Computed values

CaSc2O4 (Fd-3m, cubic) | the learned potential PET-MAD, at its own relaxed structure and not DFT's | volume in a learned potential, at its own relaxed structure: 13.29 Å³ per atom | formation energy in a learned potential, at its own relaxed structures: -3.691 eV per atom | energy above rivals in a learned potential, at its own relaxed structures: 14 meV per atom; vs experiment: CaSc2O4 (Pnma): volume = 11.80 Å³/atom (diffraction)
Ca2PCl (Fd-3m) | HSE06 | theoretical least direct gap: 2.25 eV
ZrIr4Pt2Al3 (P4/mmm, tetragonal), (113) face | r2SCAN | work function: 4.63 eV
Cu3Br2Cl (Imm2) | r2SCAN+rVV10 | density: 5.09 g/cm³ | energy above competing phases: 55 meV/atom | cohesive energy: 3.17 eV/atom
GaAs, doped with 10^18.3 cm⁻³ Be, grown at 575 °C with anion share 0.5 and 10^−0.5 bar of hydrogen, annealed at 575 °C | HSE (33% exact exchange) defect energies in mass action (remark: an upper limit) | log10 of the compensating charge per cm³: 12
Ca2(O2)Cl2 (C2/m, monoclinic) | optB86b-vdW | volume: 19.3 Å³/atom
U2V2O11 (C2/m, monoclinic) | r2SCAN+rVV10 | net moment: 0.00 μB/atom
Tl3AsS3 (R3m, rhombohedral) | HSE06 | theoretical least direct gap: 1.50 eV
Ac2AgAu (Fm-3m, cubic), (211) face | PBE | work function: 2.84 eV
LaNi2B2C (I4/mmm, tetragonal) | r2SCAN | volume: 11.6 Å³/atom
MgNbN2 (I41/amd, tetragonal), (001) face | r2SCAN | barrier to splitting gaseous H2 in r2SCAN: 0.39 eV | barrier to splitting adsorbed H2 in r2SCAN: 0.50 eV | transition-state energy for splitting H2 in r2SCAN: 0.39 eV | adsorption energy of whole H2 in r2SCAN: -0.10 eV | energy of H2's fragments side by side in r2SCAN: -0.11 eV
Pt3Sn on Ru(0001) at 200 °C and +2% strain | Our DFT code (PBE) | lowest exchange energy with the second layer: 1.02 eV | M-CO stretch of atop CO: 457 cm⁻¹ | C-O stretch of atop CO: 2058 cm⁻¹ | desorption temperature: 268 K | CO coverage: 0.005 ML
Sb in Cu at 400 °C and −0.5 GPa | VASP (PBE) (remark: positive pressure is hydrostatic tension) | exchange barrier: 0.444 eV | solute's relaxation volume: 12.3 Å³ | attempt frequency: 3.14 THz | log10 of the solute's D in cm²/s: -12.71
LaRuP (P4/nmm, tetragonal), (001) face | r2SCAN+rVV10 | work function: 2.78 eV
Cu3Ga (P63/mmc, hexagonal) | r2SCAN | density: 8.94 g/cm³ | energy above competing phases: -5 meV/atom | cohesive energy: 3.73 eV/atom | states at Fermi level: 0.30 per eV per atom
Rb3MoO4(OH) (C2, monoclinic) | r2SCAN | volume: 18.8 Å³/atom
CdSc2S4 (Fd-3m) | HSE06 | theoretical least direct gap: 1.97 eV; vs experiment: band gap = 2.3 eV (spinel)
CdThTeO6 (P312, trigonal) | r2SCAN+rVV10 | density: 7.49 g/cm³ | energy above competing phases: 43 meV/atom | cohesive energy: 5.24 eV/atom
β-BeO | r2SCAN+rVV10 | theoretical band gap: 8.06 eV; vs experiment: BeO (P63mc): band gap = 10.5 eV
SrSI (P21/c, monoclinic), (100) face | rev-vdW-DF2 | ionization energy: 6.24 eV
K3Cu3As2 (R-3m, rhombohedral) | r2SCAN+rVV10 | net moment: 0.00 μB/atom
rutile SnO2 (P42/mnm), start: HSE06 | G0W0@HSE06 | least direct gap by G0W0 from HSE06: 3.90 eV | excess of the least direct gap over the band gap by G0W0 from HSE06: 0.00 eV; vs experiment: band gap = 3.6 eV (bulk)
LaNiGe (P4/nmm, tetragonal), (001) face, no spin | r2SCAN+rVV10 | surface energy: 0.60 J/m2
CoIrGa2 (Fm-3m) | r2SCAN | density: 12.44 g/cm³ | energy above competing phases: 33 meV/atom | cohesive energy: 4.72 eV/atom | states at Fermi level: 0.25 per eV per atom
KHF2 (Pa-3) | r2SCAN+rVV10 | net moment: 0.00 μB/atom
GdPtP (P-6m2) | r2SCAN | largest atomic moment: 7.09 μB | magnetisation: 1.45 T | size of the spin polarisation at Fermi level: 16 % | lead of parallel spins over the best other order: 21 meV per magnetic atom
RhPb2 (I4/mcm, tetragonal) | r2SCAN+rVV10 | volume: 21.8 Å³/atom; vs experiment: volume = 21.64 Å³/atom (diffraction)
Al2CO (Pmc21, orthorhombic) | r2SCAN+rVV10 | energy of formation: -1.46 eV/atom
Si: silicon with 3 Si and 1 H added, in charge state +1, structure 04af26 | Our DFT code (PBEsol) | energy from the start: 0.75 eV
Ta3Nb2Sb4 (Cm, monoclinic) | PBE | net moment: 0.00 μB/atom
TiNb5B6S6 (P31m, trigonal) | r2SCAN | volume: 14.5 Å³/atom
Mo3Ge4Si2 (Pmmn, orthorhombic) | r2SCAN | net moment: 0.00 μB/atom